{"compound": "As₂In₄NP", "space_group": "Cm, no. 8", "system": "ordered Cm structure with 46% unlike-atom pairs", "method": "r2SCAN", "volume per atom [Å³ per atom]": 24}
{"compound": "ZnO", "space_group": "P42/mnm", "method": "PET-MAD-S 1.6+D3(BJ) (machine-learned potential)", "volume per atom [Å³ per atom]": 12, "experiment": "ZnO (P63mc): volume 11.90 Å³/atom (293 K, diffraction)"}
{"compound": "MoP", "space_group": "P6̄m2, no. 187", "method": "PBEsol", "volume per atom [Å³ per atom]": 14, "experiment": "volume 14.35 Å³/atom (diffraction)"}
{"compound": "Ca₄Fe₆O₁₆W", "space_group": "Fmm2, no. 42", "method": "PBE+U", "volume per atom [Å³ per atom]": 18}
{"compound": "paraelectric ISSb", "system": "-1.2% uniaxial deformation along [010]", "method": "LDA", "volume per atom [Å³ per atom]": 28, "experiment": "unstrained ISSb (Pnma): volume 29.73 Å³/atom (diffraction)"}
{"compound": "Ga2AlP3", "space_group": "I-4m2", "system": "-0.8% biaxial strain in the (001) plane", "method": "PBE", "volume per atom [Å³ per atom]": 21}
{"compound": "BaMg2P2", "space_group": "P-3m1", "method": "WC", "volume per atom [Å³ per atom]": 25}
{"compound": "Cd₄SSe₂Te", "space_group": "Pmm2, no. 25", "system": "+2% uniaxial deformation along [010]", "method": "optB88-vdW", "volume per atom [Å³ per atom]": 30}
{"compound": "Pd₂PtSi₄V", "space_group": "Pm, no. 6", "method": "PET-OMat-S (machine-learned potential)", "volume per atom [Å³ per atom]": 15}
{"compound": "ordered In₀.₅Al₀.₅P", "space_group": "P3m1, no. 156", "method": "PET-MAD-S 1.6 (machine-learned potential)", "volume per atom [Å³ per atom]": 23}
{"compound": "CaCu5-type Cu₅Sr", "space_group": "P6/mmm, no. 191", "system": "ε_biax = -3% in the (0001) plane", "method": "PET-OMAD-S (machine-learned potential)", "volume per atom [Å³ per atom]": 15, "experiment": "unstrained Cu5Sr (P6/mmm): volume 16.21 Å³/atom (diffraction)"}
{"compound": "CuF₈Na₄Pd", "space_group": "P1̄, no. 2", "system": "ε_biax = -1.2% in the (001) plane", "method": "MACE-MPA-0+D3(BJ) (machine-learned potential)", "volume per atom [Å³ per atom]": 13}
{"compound": "Cd₂MgSe₃", "space_group": "P2₁, no. 4", "system": "-1% uniaxial deformation along [010]", "method": "PBEsol", "remark": "doubtful: it relaxed to a cell whose proportions differ from the given one's by over 8%", "volume per atom [Å³ per atom]": 27}
{"compound": "ordered AlP₀.₅Sb₀.₅", "space_group": "P3m1, no. 156", "system": "-1% uniaxial deformation along [112̄0]", "method": "r2SCAN", "volume per atom [Å³ per atom]": 25}
{"compound": "AgAuPdSn", "space_group": "R3̄m, no. 166", "method": "PBE", "volume per atom [Å³ per atom]": 18}
{"compound": "rock-salt SSr", "space_group": "Fm3̄m, no. 225", "system": "+3% uniaxial deformation along [001]", "method": "PBEsol+D3(BJ)", "volume per atom [Å³ per atom]": 26, "experiment": "unstrained SSr (Fm-3m): volume 27.27 Å³/atom (diffraction)"}